DFT results

| Compound | Symmetry | Functional | Remark | Volume [Å³/atom] | measured |
|---|---|---|---|---|---|
| CeClO4W | Pc | revPBE+D3 | D3 may have made this false | 15.8 | volume = 15.78 Å³/atom (298 K, diffraction) |
| strontium nitrate | Pa-3 | r2SCAN+D3 | - | 12.8 | volume = 13.29 Å³/atom (173 K, diffraction) |